Within G0W0@r2SCAN, β-Ag2MoO4 (structure relaxed at the r²SCAN level) is found to have a calculated energy band gap of 3.92 eV. Experiment gives Ag2MoO4 (Fd-3m) an optical gap of 3.38 eV (the highest of five samples, the lowest being 3.30 eV, at an unstated temperature, by diffuse reflectance, on a powder).
Within r²SCAN, the 193Ir Mössbauer spectrum of orthorhombic Ir2 Mg2 Ti1 in Cmmm, no. 65 is found to have a quadrupole splitting ΔEQ of Ir of 0.51 mm/s, a zz component of the Ir electric-field-gradient tensor in its principal axis system of 3.30 ×10²¹ V/m² and an EFG asymmetry (Ir) of 0.16.
Within r²SCAN, orthorhombic Au1 Ba1 Ge1 Si2 Sr1 in Fmmm, no. 69 is found to have an EFG asymmetry (Si) of 0.36.
The 193Ir Mössbauer spectrum of monoclinic Hf1 Ir1 Ti4 in C2/m, no. 12 was studied in r²SCAN, where its quadrupole splitting ΔEQ of Ir equals -1.16 mm/s, its zz component of the Ir electric-field-gradient tensor in its principal axis system equals -7.09 ×10²¹ V/m² and its EFG asymmetry (Ir) equals 0.63.
Within r2SCAN+rVV10, the 197Au Mössbauer spectrum of rhombohedral Au1 Cs2 Pd2 in R-3m, no. 166 is found to have a quadrupole splitting ΔEQ of Au of 3.30 mm/s, a zz component of the Au electric-field-gradient tensor in its principal axis system of 31.1 ×10²¹ V/m² and an EFG asymmetry (Au) of 0.00.
orthorhombic K1 Se6 Zr2 in Immm, no. 71 was studied in r2SCAN+rVV10, where its T_lum (film thickness 10 nm) equals 54 %.
Within r2SCAN+rVV10, hexagonal Bi3 Br1 La5 in P63/mcm, no. 193 is found to have a magnitude of CQ(Br) of 40.1 MHz and a highest Br NQR frequency of 20.0 MHz.
hexagonal B1 Mn1 Ti1 in P-62m, no. 189 was studied in r2SCAN+SOC, where its MCA constant equals -0.059 MJ/m³ and its magnetic anisotropy energy (MAE) equals -0.012 meV per magnetic atom.
Within r²SCAN, the 193Ir Mössbauer spectrum of tetragonal Al3 Ir1 Pt2 in P4/mmm, no. 123 is found to have a quadrupole splitting ΔEQ of Ir of 2.34 mm/s, a zz component of the Ir electric-field-gradient tensor in its principal axis system of 15.2 ×10²¹ V/m² and an EFG asymmetry (Ir) of 0.00.
V3Co3Pt2 in Pmmm was studied in r2SCAN+SOC, where its MCA constant equals 1.13 MJ/m³, its magnetic anisotropy energy (MAE) equals 0.12 meV per magnetic atom, its magnetic anisotropy field HK equals 11 T, its κ (magnetic hardness) equals 4.51 and its theoretical maximum energy product equals 14 kJ/m³.
rhombohedral GeTe (11-20)/BaMg2P2 (10-11) was studied in r2SCAN+rVV10 with HSE06 band edges (remark: this method missed its lab check), where its VBM of GeTe relative to BaMg2P2 equals 0.66 eV.
tetragonal Mn3 V2 W1 in P4/mmm, no. 123 was studied in r2SCAN+SOC, where its mL(W) with spins along the c direction equals 0.008 μ_B and its orbital moment of W for a-axis magnetisation equals 0.019 μ_B.
Within r²SCAN, orthorhombic Co2 Ir1 Zr3 in Cmmm, no. 65 is found to have a zz component of the Ir electric-field-gradient tensor in its principal axis system of 15.6 ×10²¹ V/m² and an EFG asymmetry (Ir) of 0.29.
trigonal Th2CH in P3m1, no. 156 was studied in r²SCAN, where its shortest Th–H bond length equals 2.38 Å and its shortest Th–C bond length equals 2.62 Å.
Within HSE, trigonal Ag1 Cr1 O6 Pu1 in P-31c, no. 163 is found to have a calculated energy band gap of 0.35 eV.
A Ga vacancy defect in monoclinic Ga2 O4 Sr1 in P21/c, no. 14 (Wyckoff 4e, fractional coordinates (0.35, 0.14, 0.57), defect formation energy minimized over allowed chemical potentials) was studied in r2SCAN with HSE06 band edges (remark: further charges may be stable), where its formation energy for EF in the middle of the band gap equals 4.20 eV.
tetragonal Ho1 O8 Pa1 Si2 in I-4m2, no. 119 was studied in r²SCAN (remark: 4f levels left out), where its formation enthalpy with spin-orbit coupling equals -3.545 eV per atom.
Holes in rhombohedral ordered BiSbTe1.5Se1.5 in R3m, no. 160 was studied in HSE06+SOC, where its Seebeck coefficient S at T = 600 K and doping concentration 1e+18 cm⁻³ equals 58 uV/K, its Seebeck coefficient S at T = 600 K and doping concentration 1e+19 cm⁻³ equals 156 uV/K and its Seebeck coefficient S at T = 600 K and doping concentration 1e+21 cm⁻³ equals 56 uV/K.
A Ge antisite on the Mg site in CaIrO3-type MgGeO3 (growth conditions most conducive to defect formation) was studied in r2SCAN with HSE06 band edges (remark: further charges may be stable), where its formation energy for EF in the middle of the band gap equals 0.39 eV.
Within r²SCAN, thenardite-type Ag2SO4 is found to have a root-mean-square displacement of Ag along one axis at 0 K of 0.051 Å, a root-mean-square displacement of S along one axis at 0 K of 0.047 Å and a root-mean-square displacement of O along one axis at 0 K of 0.074 Å.
Within r2SCAN+SOC, electrons in orthorhombic Ba2 S4 Ti1 in Pnma, no. 62 is found to have a peak τ-scaled power factor σS²/τ at 300 K of 4.8 ×10¹⁰ W/(m K² s) and a peak τ-scaled power factor σS²/τ at 900 K of 14 ×10¹⁰ W/(m K² s).
tetragonal Ir1 Nb1 Rh2 in P4/mmm, no. 123 was studied in r²SCAN, where its zz component of the Ir electric-field-gradient tensor in its principal axis system equals -6.25 ×10²¹ V/m², its EFG asymmetry (Ir) equals 0.00, its magnitude of CQ(Ir) equals 123 MHz and its highest Ir NQR frequency equals 61.7 MHz.
Within r2SCAN with HSE06 band edges, Ni on Nb's site in fergusonite LuNbO4 in C2/c (in the growth that favours it most) (remark: further charges may be stable) is found to have a formation energy for EF in the middle of the band gap of 1.60 eV.
Within r2SCAN+rVV10 with HSE06 band edges, Pb2ZrTiO6 (110) [perovskite (100)]/MgO (100) (remark: this method missed its lab check) is found to have a CBM of Pb2ZrTiO6 relative to MgO of -2.80 eV.
Within r2SCAN+U with HSE06's shift, Bi20.8La10Hf7.7O61.5 glass (remark: a learned potential made the glass) is found to have a calculated optical band gap Eg from the Tauc plot of 3.290 eV and an index of refraction (n) for 633 nm light of 2.230.
trigonal Bi1 Cs1 F6 Na1 in P-31c, no. 163 was studied in r²SCAN, where its shortest Bi–F bond length equals 2.14 Å, its shortest Na–F bond length equals 2.31 Å and its shortest Cs–F bond length equals 3.03 Å.
Within r2SCAN with HSE06 band edges, a Sn antisite on the Y site in monoclinic F7 Sn1 Y1 in P21/c, no. 14 (growth conditions most conducive to defect formation) is found to have a formation energy at the VBM for charge state 0 of 0.68 eV.
monoclinic In1 Mn1 Pd4 in C2/m, no. 12 was studied in r2SCAN+SOC, where its MCA constant equals 0.025 MJ/m³ and its magnetic anisotropy energy (MAE) equals 0.015 meV per magnetic atom.
SrB2O4 in Pbcn (at 300 K) was studied in r²SCAN, where its four-phonon percentage of the total scattering rate of heat-carrying phonons equals 13 and its Wigner coherence term as a percentage of total κL equals 5.
PbI2 on BiBrTe was studied in r2SCAN+rVV10, where its interface dipole (ID) equals -0.047 eV.
Within HSE06+SOC, holes in BiCuO2 in C2/m is found to have a Seebeck coefficient S at T = 600 K and doping concentration 1e+18 cm⁻³ of 791 uV/K, a Seebeck coefficient S at T = 600 K and doping concentration 1e+19 cm⁻³ of 592 uV/K, a Seebeck coefficient S at T = 600 K and doping concentration 1e+20 cm⁻³ of 394 uV/K and a Seebeck coefficient S at T = 600 K and doping concentration 1e+21 cm⁻³ of 195 uV/K.
orthorhombic Au1 Sn3 Y2 in Fmmm, no. 69 was studied in r²SCAN, where its zz component of the Au electric-field-gradient tensor in its principal axis system equals 8.45 ×10²¹ V/m², its EFG asymmetry (Au) equals 0.92, its magnitude of CQ(Au) equals 112 MHz and its highest Au NQR frequency equals 63.3 MHz.